DFT results

Formula	Space group	Case	Theory	Remark	Result	experiment
Li$_4$CuSi	P4/mmm, No. 123	-	r2SCAN+SOC	-	calculated band gap 0.00 eV	-
Ca$_2$ScNbO$_6$	Fm-3m, No. 225	-	N12	without LO-TO splitting	highest zone-center phonon frequency 899 cm-1	-
CaRh3SnGe	P-6m2	-	rev-vdW-DF2	-	volume 19.1 Å³/atom	-
ordered Ga$_{0.8}$Al$_{0.2}$P	I-4m2, No. 119	-	DFT-r2SCAN	-	lowest optical phonon at the zone centre (negative if imaginary) 81.32 cm⁻¹; mean lattice thermal conductivity at 300 K 50.22 W/(m K); lattice thermal conductivity across the c axis at 300 K 58.35 W/(m K); mean lattice thermal conductivity at 300 K with a single isotope of each element 52.38 W/(m K)	-
ScZrTi$_2$As$_2$	I4mm, No. 107	with the lattice vectors of ScZrTi$_2$Sb$_2$	DFT (LDA)	-	density of states within about 0.2 eV of the Fermi level 0.835 states/eV per atom	-
La$_2$PtAg	P4/mmm, No. 123	-	DFT-r2SCAN	-	density 9.265 g/cm³; mean distance to the nearest neighbour 3.195 Å; lattice constant a 3.730 Å; lattice constant c 7.483 Å; mean distance from the La site to its 14 nearest neighbours 3.449 Å	-
C2CuN2S2	P21/c	-	HSE06+D3(BJ)	-	volume 17.4 Å³/atom	C2CuN2S2 (P-1): volume 17.25 Å³/atom (300 K, diffraction)
HfSe	P4/nmm, No. 129	-	HSE06+D3(BJ)	-	density of states within about 0.4 eV of the Fermi level 0.287 states/eV per atom	-
3R-AgAlO$_2$	-	-	GW (G₀W₀@HSE06)	-	calculated smallest direct gap 4.611 eV	-
Tl$_3$H$_2$F	I4/mmm, No. 139	-	DFT-HSE06	doubtful: it relaxed to a cell whose proportions differ from the given one's by over 8%	calculated band gap 0.80 eV	-
ScZnGaGe	Pmmm, No. 47	-	DFT (LDA)	-	formation energy -0.50 eV/atom	-
In$_4$AsPSb$_2$	Cm, No. 8	-	vdW-DF-cx	-	formation energy -0.10 eV/atom	-
AuSn$_2$In	I-4m2, No. 119	-	DFT-r2SCAN	-	formation energy 0.13 eV/atom	-
MgZnCdS3	P1	-	DFT-r2SCAN	-	calculated smallest direct gap 2.627 eV	-
V6IrAu	Pm-3	-	DFT (LDA)	-	volume 13.3 Å³/atom	-
CdAs$_2$	I4$_1$22, No. 98	uniaxially strained by +1.6% along [001]	DFT-HSE06	-	calculated smallest direct gap 1.416 eV; energy relative to the unstrained cell 1.409 meV/atom; uniaxial stress, positive in tension 1.088 GPa	-
Ta$_3$TiMo$_2$	P4/mmm, No. 123	-	MACE-MPA-0 (machine-learned potential)	without LO-TO splitting	highest zone-center phonon frequency 222 cm-1	-
ordered In$_{0.4}$Al$_{0.6}$Sb	I-4m2, No. 119	-	DFT-r2SCAN	without LO-TO splitting	highest zone-center phonon frequency 326 cm-1	-
ordered Cd$_{0.8}$Hg$_{0.2}$Te	R3m, No. 160	-	DFT-HSE06	-	mean electron effective mass 0.07 m_e	-
MoTiSiGe$_3$	C2, No. 5	-	DFT-HSE06	-	density of states within about 0.2 eV of the Fermi level 0.268 states/eV per atom	-
AgAu$_2$TeSe$_3$I	Cm, No. 8	uniaxially strained by +3% along [001]	rev-vdW-DF2	doubtful: it relaxed to a cell whose proportions differ from the given one's by over 8%	lowest optical phonon at the zone centre (negative if imaginary) 14.99 cm⁻¹	-
Ag$_2$InAuSn$_2$	P-4m2, No. 115	-	BEEF-vdW	-	formation energy 0.05 eV/atom	-
Rb$_2$Cu$_2$HfS$_4$	C222, No. 21	uniaxially strained by +3% along [001], zero transverse strain	DFT-HSE06	without LO-TO splitting	highest zone-center phonon frequency 388 cm-1	-
Pt2B	P4/mmm	-	PBEsol+SOC	-	density of states within about 0.4 eV of the Fermi level 0.312 states/eV per atom	-